Compound & Space group & Case & Method & Remark & Result & measured \\
\hline
Ge7 Si5 & R3 & P_Si defect (site 1 of 5), sublattice concentration 1/10 & r2SCAN & - & a 6.802 angstrom; lattice parameter c 19.33 angstrom; mean dopant–neighbour distance over the 4 closest atoms 2.383 angstrom; ΔV/V (per-atom volumes) -0.082 % & - \\
SnSiO4 & C2 & - & PBE & doubtful & hole eff. mass (directional harmonic avg.) 2.287 m₀ & - \\
Al5 Mg2 & I4/mmm & Hg_Mg defect, sublattice concentration 1/10 & PBEsol & - & density of states within about 0.4 eV of the Fermi energy 0.377 states/eV per atom & - \\
Br2 In1 Nb1 P2 & Pm & ultrathin sheet, 2 ML & PBE+D3(BJ) & doubtful & IP 5.77 eV & - \\
Co2 Mn1 O6 & C2/m & - & PBE+D3(BJ) & - & a 12.08 angstrom; lattice constant b 2.841 angstrom; lattice parameter c 5.534 angstrom; mass density 4.790 g/cc; mean distance to the closest neighbouring atom 1.882 angstrom; conventional-cell β 101.2 ° & - \\
Sb2Se2Te & - & neutral Te-on-Sb antisite (next to 3 Se and 3 Te) in a sheet, 35-atom cell, from the pure elements & LDA & - & defect formation energy 1.16 eV & - \\
orthorhombic molybdenum digermanide(001) surface & - & thickness t = 17.1 Å & PBE & - & work function φ 3.91 eV & - \\
zirconium titanate & Pc & - & MACE-MPA-0 (machine-learned potential) & - & atomic volume 11.4 Å³ per atom & - \\
Sn2PtS3Se3 & Cm & - & r2SCAN+rVV10 & - & calculated bandgap 1.17 eV & - \\
Cu1 O2 Pt1(110) surface & Pmna & thickness t = 6.6 Å & PBE & - & density of states within about 0.2 eV of the Fermi energy 0.719 states/eV per atom & - \\
CdCl2-type cobalt chloride & R-3m & - & LDA (VWN)+U & - & calculated bandgap 2.73 eV & optical gap 3.35 eV (single crystal, charge-transfer absorption edge) \\
beta-Si3N4 & P63/m & (0001) surface, 4.3 Å film & r2SCAN & - & IP 5.96 eV & - \\
Cs2NaScF6 & P4/mmm & - & LDA & - & atomic volume 15.6 Å³ per atom & - \\
VGeSi & F222 & (110) surface, 4.1 Å film & r2SCAN & - & work function φ 4.18 eV & - \\
InGa4Sb5 & R3m & (11-20) surface, 6.6 Å film & RPBE & - & electron affinity (EA) 4.28 eV & - \\
L12 Fe3Pt & Pm-3m & (111) surface, 4.2 Å film & PBE & - & magnetization M 2.27 μ_B/atom & - \\
germanium diselenide(110) surface & I-42d & thickness t = 8.6 Å & PBE & - & surface energy γ 0.40 J/m2 & - \\
BaMn2As2 & I4/mmm & (101) surface, 11.2 Å film & AM05 & not the ground state & work function φ 3.48 eV & - \\
Cd3 Te4 Zn1 & P-43m & Cl_Te defect, sublattice concentration 1/16 & PET-OMAD-S+D3(BJ) (machine-learned potential) & - & substitution energy -0.33 eV & - \\
CuPt-ordered GaAlAs2(11-20) surface & - & thickness t = 12.1 Å & MS2 & - & electron affinity (EA) 4.23 eV & - \\
Li1 Na2 O4 Sb1 & P-6m2 & - & MACE-MPA-0 (machine-learned potential) & - & lowest optical-branch frequency at the BZ center (negative for an imaginary mode) 95.86 1/cm & - \\
GaSe & P-6m2 & sheet, 3 layers & PBE+D3(BJ) & - & calculated bandgap 1.25 eV & GaSe (trilayer, P-6m2): band gap 2.3 eV (few layers, film, 3 layers, scanning tunnelling spectroscopy) \\
Ni5 Pt3 Si8 & Pm & - & PBE & - & density of states within about 0.4 eV of the Fermi energy 0.309 states/eV per atom & - \\
Co1 Cu1 Ir1 Ni1 & Pmm2 & - & PET-OMat-S (machine-learned potential) & - & atomic volume 12.0 Å³ per atom & - \\
TaNbO2S2 & Cm & - & PBE+D3(BJ) & - & atomic volume 15.9 Å³ per atom & - \\
iron & - & (001) slab, about 8 Å thick, with cobalt in place of the outermost iron & PBE & doubtful: the cells may be in different spin or electronic states, so their differences needn't come from the stated change & density of states within about 0.2 eV of the Fermi energy 1.178 states/eV per atom & - \\
TaW2Si6 & Fmmm & neutral Si-on-W antisite, 27-atom cell & PBE & - & density of states within about 0.4 eV of the Fermi energy 0.267 states/eV per atom & - \\
ilmenite lithium niobate & - & - & PBEsol+D3(BJ)-ATM & - & atomic volume 10.7 Å³ per atom & volume 11.26 Å³/atom (diffraction) \\
Ga7 P4 Sb3 & P1 & Te_Sb defect (site 3 of 3), sublattice concentration 1/6 & PBE & - & a 4.139 angstrom; lattice constant b 7.161 angstrom; lattice parameter c 12.26 angstrom; mean dopant–neighbour distance over the 4 closest atoms 2.748 angstrom; ΔV/V (per-atom volumes) 1.335 % & - \\
Cl12 Cs1 K3 La2 Li2 & P-4m2 & - & optB88-vdW & doubtful & hole eff. mass (directional harmonic avg.) 1.998 m₀ & - \\
Ir1 Sn2(110) surface & Fm-3m & thickness t = 6.7 Å & PBEsol & - & mean distance to the closest neighbouring atom 2.700 angstrom; z_max − z_min of the slab's atomic positions 4.562 angstrom; minimum atomic pair distance r_min 2.649 angstrom & - \\
In3GaSe3S & P3m1 & Br substituting for Se (site 2 of 3), under -1.5% of biaxial strain in the (0001) plane (on the ordered crystal's own axes), 1 in 12 & PBE+D3(BJ) & - & a 3.867 angstrom; lattice parameter c 16.69 angstrom; mean dopant–neighbour distance over the 3 closest atoms 2.718 angstrom; ΔV/V (per-atom volumes) 0.066 % & - \\